Simulation summary

1. Sr2Rh3AgBi4 (#115): r2SCAN+rVV10 width of the photon-energy range with hyperbolic dispersion 0.00 eV, mean imaginary dielectric constant ε₂ due to interband transitions at wavelengths of 800 to 2500 nm 30
2. BaMgF4 (Cmc21): GW (G₀W₀@r2SCAN) computed minimum direct band gap 11.59 eV, Z_VBM 0.81, quasiparticle residue at the bottom of the conduction band 0.89, computed band gap including spin-orbit coupling 11.55 eV, computed Eg^dir (with SOC) 11.55 eV [observed: optical gap = 9.5 eV (absorption onset from transmission and excitation spectra)]
3. Hg3Te3SO12 (P-1): r2SCAN+rVV10 volume per atom 15 Å^3/atom [observed: volume = 15.48 Å³/atom (291 K, diffraction)]
4. Sr3Al2Ge2 (Immm): r2SCAN modulus of the germanium nuclear quadrupole coupling e²Qq/h 7.86 MHz, maximum germanium nuclear quadrupole resonance (NQR) frequency 1.31 MHz